Simulation summary

Calculations on TlCuHgTe2 in Pnma with r²SCAN+rVV10 yield a bulk modulus of 38 GPa. Calculations on Sr5PtHg2 in Fmmm with r2SCAN yield a calculated band gap of 0.00 eV. With PBE, we obtain for MnNiPt in Pmma a magnetic moment of 0.00 μB per atom. With r²SCAN+rVV10, we obtain for VMoO4F2 in P-1 a density of 4.29 g/cm³, an energy above competing phases of 69 meV/atom and a cohesive energy of 5.51 eV/atom. With r²SCAN+U, we obtain for MnF3 in C2/c a spin polarisation of a current along its best direction of 0.0 %, a largest altermagnetic splitting of 0.00 eV, a mean altermagnetic splitting of 0.000 eV and a lead of the best altermagnetic order over the best other of -57.3 meV per magnetic atom. Calculations on Cr2WO6 in P-31c with PBE yield a largest atomic moment of 2.31 μB, a magnetisation of 0.00 T and a lead of parallel spins over the best other order of -12 meV per magnetic atom. In the lab, Cr2WO6 (P42/mnm) shows an ordered moment of 2.14 μB (for Cr, 4.2 K). With r2SCAN, we obtain for Mn2Co2C in P4/mmm a largest atomic moment of 3.96 μB, a magnetisation of 0.89 T, a size of the spin polarisation at Fermi level of 6 % and a lead of parallel spins over the best other order of -28 meV per magnetic atom. With r2SCAN, we obtain for MgAlPTe in P3m1 a density of 3.35 g/cm³, an energy above competing phases of 189 meV/atom and a cohesive energy of 3.45 eV/atom. Calculations on Bi2B3O6(BO3) in C2 with HSE06 yield a calculated least direct gap of 5.52 eV. With r2SCAN, we obtain for KBa2Nb3O10 in Amm2 a formation energy of -3.02 eV per atom. With PBE, we obtain for HfTi2N3Br3 in P21/m a density of 4.59 g/cm³, an energy above competing phases of 10 meV/atom and a cohesive energy of 5.57 eV/atom. With r2SCAN, we obtain for CdPd2F6 in P21212 a calculated least direct gap of 1.94 eV. With r²SCAN+rVV10, we obtain for Lu2SnTe4 in C2/m a volume of 33.2 Å³ per atom. With r²SCAN+U, we obtain for CsFe2O4 in Cm a density of 4.02 g/cm³ and an energy above competing phases of 105 meV/atom. With PBEsol+DMFT at 600 K, we obtain for Sr3MgCoO6 in R-3c (double counting: following, kelvin: 600) a magnetic ions' share of the states at the poorer edge of that gap of 76 %. Calculations on Ce2CdN2Se2 in P42/nmc with HSE06 yield a calculated band gap of 1.92 eV. Calculations on CeFeSi2 in Cmcm with PBE yield a magnetic moment of 0.00 μB per atom. With PBE, we obtain for La2Rh3Ge5 in Ibam (compare: mixture) a volume in PBE of 19.17 Å³ per atom and a formation energy in PBE of -0.837 eV per atom. Calculations on Li4I2BrCl in I-4 with r²SCAN+rVV10 yield a volume of 26.9 Å³ per atom. Calculations on Th3Pd5 in P-62m with r2SCAN yield a magnetic moment of 0.00 μB per atom. With r²SCAN+rVV10, we obtain for Cs2RbInO3 in C2/m a shear modulus of 13 GPa and a Young's modulus of 34 GPa. With r2SCAN, we obtain for Mn2Co2Zn in P41212 a magnetic moment of 2.11 μB per atom. Calculations on BaMgSe2 in R-3m with r2SCAN yield a magnetic moment of 0.00 μB per atom. Calculations on RbAlF3 in Fm-3m with r2SCAN yield a magnetic moment of 0.00 μB per atom. Calculations on AcB6 in Pm-3m (spin-paired calculation) with PBE yield a formation energy of -0.54 eV per atom. Calculations on CaAgN in Fddd with r²SCAN+rVV10 yield a density of 5.51 g/cm³ and a cohesive energy of 3.81 eV/atom. Calculations on Rb2O3(ClO4) in Amm2 with r2SCAN (remark: the magnetic order is undecided) yield a largest atomic moment of 0.31 μB, a magnetisation of 0.07 T and a lead of parallel spins over the best other order of 0.0 meV per magnetic atom. With PBEsol+DMFT at 600 K, we obtain for Co3OF4 in Cmcm (double counting: following, kelvin: 600) a magnetic ions' share of the states at the poorer edge of the gap by DMFT, taken as 0 if there is no gap or a wide band sets it of 0.0 % and a mean lasting moment of the Co atoms by DMFT of 2.9 μB. Calculations on YCo5 in Imma (transition: Curie) with PBE force theorem, mean field yield a mean-field Curie temperature by the force theorem of 1277 K. With r2SCAN, we obtain for CeRh2Si in Cmcm a volume of 18.2 Å³ per atom. Measurements on CeRh2Si (Cmcm) find a volume of 18.22 Å³/atom (diffraction). Calculations on TiAs in P63/mmc with r²SCAN+rVV10 yield a density of 5.95 g/cm³, an energy above competing phases of -148 meV/atom, a cohesive energy of 5.07 eV/atom and a states at Fermi level of 0.46 per eV per atom. Calculations on YInCl4 in C2/c with r²SCAN+rVV10 yield a magnetic moment of 0.00 μB per atom.